DFT results

| Formula | Symmetry | System | measured | Theory | Remark | Result |
|---|---|---|---|---|---|---|
| 2H-BaMnO₃ | P6₃/mmc, no. 194 | (112̄0) face, film thickness 5.8 Å | - | PBE | not the ground state | VBM depth below vacuum 4.1 eV |
| GeSiO₄ | P4̄2₁m, no. 113 | (001) face, film thickness 11.2 Å | - | PBE | - | conduction band minimum below the vacuum level 5.4 eV |
| Fe₃Co | Pmma, no. 51 | (100) face, film thickness 4.0 Å | - | PBEsol | - | workfunction 4.8 eV |
| CuPt-ordered Ga₂PAs | R3m, no. 160 | neutral antisite As on the Ga sublattice (AsGa) (next to 3 As and 1 P), 28-atom supercell, elemental reference states | - | PW91 | doubtful: it includes the strain energy of another functional's geometry | formation energy 2.3 eV |
| Sn2S2SeTe | P1 | Br substituting for S (site 4 of 4), 1 in 8 | - | r²SCAN+D3(BJ) | - | electronic DOS in a window of about ±0.4 eV centered on the Fermi energy 0.222 states/eV per atom |
| CoSbS | P2₁3, no. 198 | - | a = 5.844 Å (ullmannite type, 298 K, high-pressure modification) | PBEsol | - | lattice parameter along the a axis 5.757 angstrom |
| NbMoSSe₃ | P3m1, no. 156 | - | - | r²SCAN+D3(BJ) | doubtful | electronic DOS in a window of about ±0.4 eV centered on the Fermi energy 0.392 states/eV per atom |
| orthorhombic Ni₃Sn₂ | - | (001) face, film thickness 4.1 Å | - | PBE | - | workfunction 4.5 eV |
| WMoS₄ | Pmmn, no. 59 | two-dimensional structure, 1-layer slab | - | r²SCAN+D3(BJ) | - | conduction band minimum below the vacuum level 4.2 eV |
| PbSn₃O₈ | Cmmm, no. 65 | - | - | HSE06@PBE | - | calculated lowest direct band-gap energy E_dir 1.841 eV |
| Bi4S3Se3 | Pm | In substituting for Bi (site 7 of 8), 1 in 16 | - | PET-OMat-S (machine-learned potential) | doubtful: it includes the strain energy of another functional's geometry | substitution energy E_sub 0.0 eV |
| CsCl-type CoFe | - | (110) face, film thickness 5.9 Å | - | PBEsol | doubtful | spin polarization ratio near the Fermi energy -51.46 % |
| PdNi₃ | Pmmm, no. 47 | - | - | PBEsol | - | bulk elastic modulus 217 GPa |
| CuPdSn₈ | C222, no. 21 | - | - | PBEsol | - | electronic DOS in a window of about ±0.4 eV centered on the Fermi energy 0.393 states/eV per atom; energy of mixing ΔE_mix (reference states: CuSn₄ and PdSn₄, both in space group Ccce) -2.388 meV per atom |
| CuNi₃Al₄ | Im3̄m, no. 229 | - | - | EAM (force field) | - | Voigt–Reuss–Hill shear modulus 20.64 GPa; modulus of elasticity (Hill average) 56.84 GPa; ω_max(Γ) of the simulation cell 327.9 cm^-1; energy of mixing ΔE_mix (reference states: NiAl and CuAl, both in space group Pm3̄m) 1.750 meV per atom |
| TeSO₆ | R3̄, no. 148 | neutral antisite S on the Te sublattice (STe), simulation box of 32 atoms | - | HSE06@PBE | - | calculated largest energy gap near the Fermi level 1.987 eV; calculated energy gap between occupied and unoccupied states 1.987 eV |
| Ga₃AsBi₂ | Cm, no. 8 | neutral antisite Ga on the As sublattice (GaAs), 30-atom supercell, elemental reference states | - | PBEsol | - | formation energy 1.1 eV |
| stishovite (SiO₂) | P4₂/mnm, no. 136 | Bi on the Si site (BiSi), 1 out of 8 | - | r²SCAN | - | lattice parameter along the a axis 4.330 angstrom; c 2.780 angstrom; average distance from the impurity site to the 6 nearest atoms 2.099 angstrom; per-atom volume change ΔV/V_0 11.38 % |
| alpha-GeTe | R3m, no. 160 | (112̄0) face, film thickness 8.3 Å | GeTe (R3m): electron affinity 4.2 eV (2e+20 carriers per cm³, from Al-Al2O3-GeTe junction, tunnelling) | SCAN | - | conduction band minimum below the vacuum level 4.1 eV |
| MnFeCo2 | Immm | - | - | PBE | - | magnetic moment 2.2 μB/atom |
| Ta₅NbN₃ | Cm, no. 8 | - | - | PBEsol | doubtful: it includes the strain energy of another functional's geometry | heat of formation -1.1 eV atom⁻¹ |
| Cd | I4/mmm | (100) surface, 13.4 Å film | - | PBEsol | - | electronic DOS in a window of about ±0.2 eV centered on the Fermi energy 0.329 states/eV per atom |
| CeFeSi | P4/nmm, no. 129 | - | - | PBE | - | highest spin magnetic moment among all atomic sites 0.316 μB |
| zinc-blende CdTe | F-43m | - | volume 34.01 Å³/atom (diffraction) | MACE-MPA-0+D3(BJ) (machine-learned potential) | - | mean atomic volume 35 A^3/atom |
| Al2AsSb | P1 | S substituting for As (site 3 of 3), 1 in 6 | - | PBE+D3 | doubtful: it includes the strain energy of another functional's geometry | substitution energy E_sub 0.1 eV |
| Ti₂Mo₂CN | I4̄m2, no. 119 | neutral missing Mo atom (VMo), 30-atom supercell, elemental reference states | - | PBEsol | - | formation energy 2.6 eV |
| Pd₁₆SbPI₂ | I4̄, no. 82 | - | - | LDA | doubtful: it includes the strain energy of another functional's geometry | heat of formation -0.1 eV atom⁻¹ |
| AlGa₃PBi₂Sb | Cm, no. 8 | - | - | LAK | doubtful: it includes the strain energy of another functional's geometry | energy of mixing ΔE_mix (reference states: Ga₄PBi₂Sb and Al₄PBi₂Sb, both in space group I4̄2m) 1.914 meV per atom |
| SnPt₃S₈ | P3̄m1, no. 164 | two-dimensional structure, 2L | - | PBE+D3(BJ) | - | average distance from each atom to its closest neighbor 2.412 angstrom; thickness d from the bottommost to the topmost atom 7.672 angstrom; average spacing between neighboring layers 5.045 angstrom |
| GaAl3Sb2As2 | Amm2 | - | - | PET-OMat-S (machine-learned potential) | - | bulk elastic modulus 55 GPa |
| Ti2ZrS6 | P-3m1 | neutral Zr-on-Ti antisite, 36-atom cell, from the pure elements | - | r²SCAN+D3(BJ) | - | formation energy -0.8 eV |
| BaScO₂I | C2/c, no. 15 | Se on the I site (SeI), 1 out of 6 | - | PBEsol | doubtful | highest spin magnetic moment among all atomic sites 0.649 μB |